- Nb2O5 [I4/mmm]: HSEsol calculated band gap 2.30 eV; vs experimental value: Nb2O5 (phase not stated): band gap = 3.4 eV (n-type)
- LaAlTa2O8 [P2]: PBE0 calculated band gap 5.85 eV
- InGaO3 [R3c], +2% biaxial strain in the (10-10) plane: HSE06@PBE calculated band gap 3.09 eV; vs experimental value: unstrained InGaO3 (β-Ga2O3 type, C2/m): band gap = 3.3 eV (approximate)
- AsP, freestanding sheet, +1.5% biaxial strain in its plane: HSE06@PBE calculated band gap 1.44 eV
- Zn2InAl3O8 [R-3m]: GGA-PBEsol calculated band gap 2.74 eV
- BaMgGe [F-43m]: HSEsol calculated band gap 0.50 eV
- V4AlC3 MAX phase [P63/mmc]: rev-vdW-DF2 calculated band gap 0.00 eV
- NiSi [Pmmn], +2.4% biaxial strain in the (001) plane: PW91 calculated band gap 0.00 eV; vs experimental value: unstrained NiSi (Pnma): band gap = 0 eV (a metal, no gap)
- TiSi2O6 [C222], -2.25% biaxial strain in the (100) plane, other dimensions held: mBJ calculated band gap 5.32 eV
- wurtzite GaAs [P63mc], +1.2% uniaxial strain along [11-20]: HSE calculated band gap 0.85 eV; vs experimental value: unstrained GaAs (zincblende, F-43m): band gap = 1.42 eV (300 K, spectroscopic ellipsometry)
- HfMoNi [Imma], -1.5% biaxial strain in the (001) plane: GGA-PBE calculated band gap 0.00 eV
- MgAg2 [C2/m]: GGA-PBEsol calculated band gap 0.00 eV
- SnSiC2 [P-6m2], on the lattice of GeSiC2: r²SCAN+rVV10 calculated band gap 0.19 eV
- Zr4O7Te [Pmm2]: GGA-PBEsol (remark: doubtful: the gap is so narrow that the bands may be crossed or inverted) calculated band gap 0.06 eV
- Sn8SSe7 [Pm]: revPBE calculated band gap 0.68 eV
- GaAlSb2 [P3m1]: B3PW91 calculated band gap 0.94 eV